First-principles data

the monoclinic PtSeTe (010) surface (No. 11) (slab thickness = 5.9 Å) was studied in mBEEF, where its calculated band gap equals 0.00 eV.
Zr6RuSe2 (P-62m) was studied in HSE06, where its Debye temperature from elastic constants equals 366.1 K.
Within r2SCAN-L, a v$_{Te}^{×}$ center in monoclinic Pt$_{2}$S$_{2}$SeTe (No. 10) (vs. pure elements, 24 atoms/cell) (remark: doubtful: it includes the strain energy of another functional's geometry) is found to have an E$_{f}$ of 0.90 eV.
Within MACE-MPA-0 (machine-learned potential), Li substituting for Na (site 2 of 2) in Na2CaSnBr6 (R3) (1 in 6) is found to have a ΔE$_{sub}$ of 0.19 eV.
rhombohedral Hf$_{4}$Te$_{3}$SeH$_{4}$I$_{4}$ (No. 160) was studied in rVV10, where its elastic constant C$_{44}$ equals 9.19 GPa, its Γ-point frequency of the computational cell's topmost phonon branch equals 1020 cm⁻¹, its ΔH$_{mix}$ relative to HfTeHI (R3m) and HfSeHI (R3m) equals 1.759 meV per atom and its Poisson's ratio (Voigt–Reuss–Hill average) equals 0.265.
Within MS0, a W$_{Hf}$ center (14-fold site) in trigonal Hf$_{6}$BGe$_{2}$ (No. 157) (1-in-18 replacement) (remark: doubtful: it includes the strain energy of another functional's geometry) is found to have a ΔE$_{sub}$ of 0.39 eV.
the tetragonal Ti$_{2}$Ag$_{3}$ (100) surface (No. 129) (slab thickness = 8.3 Å) was studied in r²SCAN, where its DOS near E$_{F}$ (about ±0.2 eV) equals 0.696 states/eV per atom, its spin polarization around the Fermi energy equals 10.84 % and its largest local spin magnetic moment μ$_{spin}$ equals 1.622 μB.
Within r²SCAN, a Hg$_{Al}$ center (next to 9 Al and 3 Pt) in rhombohedral PtCu$_{3}$Al$_{3}$ (No. 160) (1-in-12 replacement) is found to have a DOS near E$_{F}$ (about ±0.4 eV) of 0.331 states/eV per atom.
Ta3V3Co10 (Imm2) was studied in PBEsol, where its calculated band gap equals 0.00 eV.
Within HSE06, the (100) surface of Ir3Pt (I4/mmm) (7.7 Å film) is found to have a work function φ of 5.77 eV.
rhombohedral MgTi$_{2}$C (No. 160) was studied in BEEF-vdW, where its DOS near E$_{F}$ (about ±0.4 eV) equals 0.772 states/eV per atom.
The (010) surface of Au4Cu5Zn (C2/m) (7.7 Å film) was studied in PBEsol, where its work function φ equals 4.84 eV.
An In$_{Fe}$ center in trigonal Ba$_{3}$CaFe$_{2}$O$_{9}$ (No. 164) (1-in-4 replacement) was studied in SCAN+rVV10 (remark: doubtful: the moment doesn't fit the electron count, so bands are partly filled on this k-mesh), where its calculated largest energy gap near the Fermi level equals 0.428 eV and its calculated HOMO-LUMO energy gap ΔE$_{HL}$ equals 0.000 eV.
tetragonal V$_{4}$Pt$_{5}$Pd (No. 123) was studied in LDA, where its DOS near E$_{F}$ (about ±0.4 eV) equals 0.778 states/eV per atom.
Within HISS, a Pd$_{Ir}$ center (13-fold site) in tetragonal Ti$_{2}$Ir$_{6}$B (No. 123) (1-in-24 replacement) is found to have a DOS near E$_{F}$ (about ±0.4 eV) of 0.260 states/eV per atom.
When Ta3Au (Pm-3n) is measured, the volume is 17.78 Å³/atom (diffraction). tetragonal Ta$_{3}$Au (No. 123) was studied in mBEEF, where its mean atomic volume equals 17.1 Å³/atom.
Within r²SCAN, the orthorhombic Sc$_{2}$InN$_{3}$ (001) surface (No. 63) (slab thickness = 6.8 Å) is found to have a calculated band gap of 1.86 eV.
Within HSE06, tetragonal TiMnO$_{4}$ (No. 119) is found to have a net magnetic moment μ of 0.50 Bohr magnetons per atom.
Within PBE0, a v$_{Br}^{×}$ center in triclinic ZrBr$_{2}$I$_{2}$ (No. 2) (30-atom supercell) is found to have a calculated HOMO-LUMO energy gap ΔE$_{HL}$ of 2.147 eV, a net spin magnetisation per cell of 1 μB and a largest local spin magnetic moment μ$_{spin}$ of 0.394 μB.
Cd substituting for Ag (site 3 of 3) in Ag3P11 (Cm) (1 in 6) was studied in r²SCAN, where its a equals 13.07 Å, its lattice parameter b equals 7.572 Å, its lattice parameter c equals 6.650 Å, its average bond length at the dopant site (4 nearest neighbors) equals 2.576 Å and its volumetric strain based on volume per atom equals 1.055 %.
Within HSE06, Al substituting for Co (next to 4 B, 2 Co and 9 Fe) in Fe3Co4NiB4 (Amm2) (1 in 12) (remark: doubtful: the cell isn't fully relaxed) is found to have a DOS near E$_{F}$ (about ±0.4 eV) of 0.244 states/eV per atom, a spin polarization around the Fermi energy of -4.28 %, a net spin magnetisation per cell of 42.61 μB and a largest local spin magnetic moment μ$_{spin}$ of 3.004 μB.
A neutral Ga vacancy (site 3 of 4) in InGa2P2As (P3m1) (36-atom cell, from the pure elements) was studied in r²SCAN (remark: doubtful), where its E$_{f}$ equals 3.87 eV.
Within r²SCAN, a Gd$_{La}$ center (next to 1 Bi, 2 Ge and 3 Te) in monoclinic La$_{4}$GeBiTe$_{2}$ (No. 10) (1-in-16 replacement) is found to have a DOS near E$_{F}$ (about ±0.4 eV) of 0.340 states/eV per atom, a spin polarization around the Fermi energy of -0.16 %, a net spin magnetisation per cell of 7.09 μB and a largest local spin magnetic moment μ$_{spin}$ of 7.125 μB.
Within TM, an Ag$_{Pd}$ center (site 2 of 3) in orthorhombic Y$_{2}$Pd$_{4}$CuGa$_{3}$ (No. 21) (1-in-12 replacement) (remark: doubtful: it includes the strain energy of another functional's geometry) is found to have a ΔE$_{sub}$ of 1.20 eV.
tetragonal K$_{2}$SrCdBi$_{2}$ (No. 115) was studied in PBEsol, where its calculated band gap equals 0.16 eV.
Within SCAN+rVV10, a N$_{i}^{×}$ center in monoclinic Ti$_{8}$Al$_{4}$C$_{3}$N (No. 10) (vs. pure elements, 32 atoms/cell) (remark: doubtful: it includes the strain energy of another functional's geometry) is found to have an E$_{f}$ of -1.60 eV.
Within r²SCAN, orthorhombic BaZn$_{2}$Sb$_{2}$ (No. 62) is found to have a formation enthalpy of -0.67 eV/atom.
A Si$_{Ge}$ center in rock salt ThGe (1-in-16 replacement) was studied in r²SCAN, where its ΔE$_{sub}$ equals 0.41 eV.
The (110) surface of Y5NiAu4 (P4/mmm) (5.0 Å film) was studied in HSE06, where its work function φ equals 3.21 eV.
the rhombohedral Pt$_{4}$Cu (10$\bar{1}$1) surface (No. 166) (slab thickness = 4.7 Å) was studied in r²SCAN (remark: doubtful: the cells may differ in a second way, such as a distortion that only some of them made, so their differences needn't come from the stated change), where its work function φ equals 5.82 eV.
AlInGa4SeS5 (No. 8) was studied in LDA (remark: doubtful: it includes the strain energy of another functional's geometry), where its ΔH$_{mix}$ relative to In$_{2}$Ga$_{4}$SeS$_{5}$ (Cm) and Al$_{2}$Ga$_{4}$SeS$_{5}$ (Cm) equals -0.365 meV per atom.
orthorhombic YBiO$_{2}$Se (No. 63) was studied in r²SCAN, where its average electron effective mass equals 0.59 mₑ.